Task: estimate the r2SCAN result for orthorhombic HgHo3N (Cmcm).
Answer: V/N 21.6 Å^3/atom

Q: What does PBE give for GaCrSe3 (C2/m)?
A: The net spin moment is 0.00 μB/atom.

Q: What does r2SCAN+U give for cubic PuMnF6 (Fm-3m)?
A: The computed energy gap is 1.03 eV.

When Fe0.2Ni0.8 (alloy, Fm-3m) is measured, the saturation moment per atom is 1.06 μB (magnetization below 5 K).
Q: What does r2SCAN give for hexagonal Ni4Fe (P63/mmc)?
A: The net spin moment is 1.14 μB/atom.

Q: What does PBEsol give for orthorhombic ZnPtC2N2 (Cmcm)?
A: The D_calc is 5.46 g/cm3 and the electronic density of states at the Fermi level N(E_F) is 0.06 per eV per atom.

Q: What does r2SCAN+rVV10 give for Ca2ThI6 (P2/m)?
A: The enthalpy of formation is -1.54 eV atom⁻¹.

Q: What does r2SCAN+rVV10 give for orthorhombic Cu2RbAs4 (Cmce)?
A: The D_calc is 5.46 g/cm3, the ΔE vs. competing phases is 43 meV per atom, the cohesion energy is 3.24 eV atom⁻¹ and the electronic density of states at the Fermi level N(E_F) is 0.32 per eV per atom.

Q: What does r2SCAN+rVV10 give for rhombohedral NbLa3S6 (R-3c)?
A: The D_calc is 5.15 g/cm3, the cohesion energy is 5.89 eV atom⁻¹ and the electronic density of states at the Fermi level N(E_F) is 0.381 per eV per atom.

Q: What does r2SCAN+rVV10 give for rhombohedral CsGeF3 (R3m)?
A: The enthalpy of formation is -2.65 eV atom⁻¹.

Task: estimate the r2SCAN result for tetragonal IrCoMnGe (P42/mmc).
Answer: enthalpy of formation -0.31 eV atom⁻¹

In the lab, NaBH4 (Fm-3m) shows a formation enthalpy of -191 kJ/mol, or -0.33 eV/atom.
Q: What does r2SCAN give for rhombohedral NaBH4 (R3m)?
A: The enthalpy of formation is -0.36 eV atom⁻¹.

Q: What does PBE give for Nb4Ru3 (R-3)?
A: The D_calc is 9.89 g/cm3, the ΔE vs. competing phases is 1 meV per atom, the cohesion energy is 7.10 eV atom⁻¹ and the electronic density of states at the Fermi level N(E_F) is 1.18 per eV per atom.